formula, space group, system, functional, V/N [Å3/atom], experiment
C40 CrSi2, -, "biaxial ε∥ = +1.5%, (0001) plane", GGA-PBEsol, 11.8, unstrained CrSi2 (P6422): volume 12.02 Å³/atom (diffraction)
intermetallic Sc4RhCu2Pb, R-3m, -, r²SCAN, 18.8, -
Cu2CdGeSe2Te2, C2, -, r²SCAN, 25.8, -
SrPd5Ge2 (strontium palladium germanide), Immm, "biaxial ε∥ = +2.4%, (001) plane", r²SCAN, 18.3, -
In7Te (indium telluride), Fm-3m, under uniaxial strain of +1.6% in the [111] direction, PET-OMat-S (machine-learned potential), 29.1, -
Ba2SiO4, P21/m, -3.6% biaxial strain in the (100) plane, GGA-PBEsol, 16.9, unstrained Ba2SiO4 (Pnma): volume 15.84 Å³/atom (diffraction)
intermetallic TaNb10, C2/m, pressurized to 10 GPa, GFN1-xTB (tight binding), 17.5, -
Mo2VPtSe8 (molybdenum vanadium platinum selenide), P2/m, pressurized to 2 GPa, r2SCAN+rVV10, 20.2, -